Calculations on Ga5AlSb5As (P3m1, trigonal) with PET-MAD-S 1.6 (machine-learned potential) yield an atomic volume of 27.9 A^3/atom.
Calculations on FeB (iron monoboride) (Cmcm, orthorhombic) with HSE12s (remark: doubtful) yield an atomic volume of 9.0 A^3/atom. Experiment gives FeB (Pnma) a volume of 8.23 Å³/atom (300 K, diffraction).
With MACE-MPA-0 (machine-learned potential), we obtain for TaNb2Cr2Mo (Cmmm, orthorhombic) an atomic volume of 15.6 A^3/atom.
Calculations on YNi3Cu2 (P6/mmm, hexagonal) (ε_biax = +1.5% in the (0001) plane) with r2SCAN+rVV10 yield an atomic volume of 13.8 A^3/atom.
With DFT-r2SCAN, we obtain for RaSrSTe (R3m, rhombohedral) (+2% [0001] uniaxial strain) an atomic volume of 37.1 A^3/atom.
Calculations on rock-salt gallium nitride (Fm-3m, cubic) (ε_biax = -2% in the (111) plane) with DFT-HSE06 yield an atomic volume of 9.0 A^3/atom. When unstrained GaN (P63mc) is measured, the volume is 11.52 Å³/atom (diffraction).
Calculations on Na2AgCl3 (Immm, orthorhombic) (ε_biax = -2% in the (001) plane) with PET-OMat-S+D3(BJ) (machine-learned potential) yield an atomic volume of 20.9 A^3/atom.
Calculations on ordered Zr2BSn0.5Ge0.5 (P-6m2, hexagonal) with DFT-PBEsol yield an atomic volume of 18.1 A^3/atom.
Calculations on SrAl2C2 (P-3m1) (+0.8% biaxial strain in the (0001) plane) with WC yield an atomic volume of 14.3 A^3/atom.
With HISS, we obtain for Cd4HgSeTe4 (I-4m2) an atomic volume of 33.4 A^3/atom.
With PET-OMat-S (machine-learned potential), we obtain for Ta2WNb2 (I4mm, tetragonal) an atomic volume of 17.8 A^3/atom.
With PET-MAD-S 1.6 (machine-learned potential), we obtain for LiVS3 (Cm, monoclinic) an atomic volume of 22.8 A^3/atom.